rutile MnF2 (P42/mnm); vdW-DF3-opt2; formation energy per atom -2.43 eV atom⁻¹; vs lab value: formation enthalpy -189 kcal/mol (single crystal, 298 K)
Mn2Mo3O8 (P63mc); PBE+D3 (remark: D3 may have made this false); magnetic moment per atom 0.00 μB per atom
NaCl-type TmTe, 4f electrons not frozen in the core; r²SCAN+rVV10; computed E_gap 0.00 eV; vs lab value: band gap 0.35 eV
orthorhombic CsOH (Cmc21); MS2; formation energy per atom -1.30 eV atom⁻¹; vs lab value: CsOH (Cmcm): formation enthalpy -406.7 kJ/mol (298 K)
monoclinic Ba6BiB3S12 (P21/c); r²SCAN+rVV10; volume per atom 25.4 A^3/atom; vs lab value: volume 25.68 Å³/atom (293 K, diffraction)
D022 VAl3 (I4/mmm); r²SCAN+rVV10; crystal cohesive energy 4.37 eV atom⁻¹
kesterite Cu2ZnSnS4; HSEsol; volume per atom 19.5 A^3/atom; vs lab value: volume 20.02 Å³/atom (293 K, diffraction)
zinc-blende GaP; r²SCAN, Reuss's bound at 300 K; bulk elastic modulus 86 GPa; vs lab value: bulk modulus 89 GPa (cubic)
orthorhombic Mn2O3 (Pbca); r²SCANh; formation energy per atom -2.08 eV atom⁻¹; vs lab value: formation enthalpy -1.99 eV/atom (orthorhombic)
sursassite Mn2Al3Si3O11(OH)3; vdW-DF3-opt2; spin magnetic moment of Mn 4.14 μ_B
hexagonal Lu5Sn3 (P63/mcm); rVV10; volume per atom 26.7 A^3/atom
cubic ZrB12 (Fm-3m); B3LYP; lattice parameter a 7.404 Å; vs lab value: a = 7.423 Å (cubic)
orthorhombic BaSn2S5 (Pccn); rVV10; formation energy per atom -0.91 eV atom⁻¹
1T-ZrSe2 (P-3m1); r²SCAN+D4 (remark: the highest of several in any direction); zone-centre longitudinal optic mode frequency 263 cm^-1
hexagonal Laves phase GdRu2; BEEF-vdW; lattice parameter a 5.300 Å; lattice parameter c 9.055 Å; vs lab value: a = 5.271, c = 8.904 Å (MgZn2 type)
monoclinic CeMoO4Cl (Pc), based on the r²SCAN + U crystal structure; HSE; computed E_gap 2.73 eV
hexagonal Fe2BP3O12 (P63/m); optB88-vdW; lattice parameter a 8.038 Å; lattice parameter c 7.470 Å; vs lab value: a = 8.035, c = 7.416 Å (293 K, diffraction)
monoclinic CsH2PO4 (P21/m); r²SCAN+rVV10; P-wave velocity 3.54 km/s; S-wave velocity VS 1.86 km/s; Debye temperature TD 247 K
cubic NiCr2O4; r²SCAN0; orientation-averaged shear modulus G 71.2 GPa; Young's modulus of a randomly oriented polycrystal 192 GPa; Poisson's ratio of a randomly oriented polycrystal 0.348; C11 276 GPa; C12 179 GPa; C13 179 GPa; vs lab value: C11 252 GPa (spinel), C12 140 GPa (spinel)
tetragonal RuIn3 (P42/mnm); vdW-DF3-opt2; volume per atom 22.5 A^3/atom
B2 ScIr; rVV10; magnetic moment per atom 0.00 μB per atom
monoclinic Tl2SnS3 (C2/m); r²SCAN; crystal cohesive energy 3.22 eV atom⁻¹
kesterite Cu2ZnGeS4; revPBE; lattice parameter a 5.410 Å; lattice parameter c 10.734 Å; vs lab value: a = 5.342, c = 10.51 Å (X-ray diffraction)
cubic BaSnO3; RPBE; P-wave velocity 5.86 km/s; S-wave velocity VS 3.50 km/s; Debye temperature TD 468 K; vs lab value: longitudinal speed of sound 6150 m/s, or 6.15 km/s (cubic perovskite), transverse speed of sound 3333 m/s (cubic, single crystal, 298 K), Debye temperature 522 K (cubic, ceramic, from elastic constants, about 95% dense, ultrasonic pulse-echo)
orthorhombic CrOCl (Pmmn); r²SCAN+rVV10; volume per atom 15.7 A^3/atom
tetragonal NdAlGe (I41md); revPBE; lattice parameter a 4.301 Å; lattice parameter c 14.834 Å; vs lab value: a = 4.231, c = 14.636 Å (tetragonal LaPtSi type, 173 K, single crystal x-ray diffraction)
orthorhombic Mn3B4 (Immm); GGA-PBEsol; lattice parameter a 2.933 Å; b 2.931 Å; lattice parameter c 12.555 Å; vs lab value: a = 2.96, b = 3.032, c = 12.86 Å (diffraction, on the paper's own axes)
trigonal ZrSeS (P3m1); rev-vdW-DF2; computed E_gap 0.47 eV; vs lab value: ZrSeS (P-3m1): band gap 1.46 eV (single crystal, n-type, approximate)
antifluorite Li2S (Fm-3m); rev-vdW-DF2; volume per atom 15.3 A^3/atom; vs lab value: volume 15.62 Å³/atom (diffraction)
cubic Sb2O3 (Fd-3m); HSE; lattice parameter a 11.503 Å; vs lab value: a = 11.16 Å (D6_1 (cubic), diffraction)
diamond-cubic Ge (Fd-3m); r²SCAN+rVV10; orientation-averaged shear modulus G 55.5 GPa; Young's modulus of a randomly oriented polycrystal 133 GPa; Poisson's ratio of a randomly oriented polycrystal 0.201; C11 129 GPa; C12 46.8 GPa; C13 46.8 GPa; vs lab value: shear modulus 54.8 GPa, Young's modulus 132 GPa, Poisson's ratio 0.278 (cubic), C11 129.2 GPa (single crystal, 293 K, ultrasonic), C12 48.3 GPa (single crystal, 300 K)
ThCr2Si2-type BaPd2As2; BEEF-vdW; formation energy per atom -0.73 eV atom⁻¹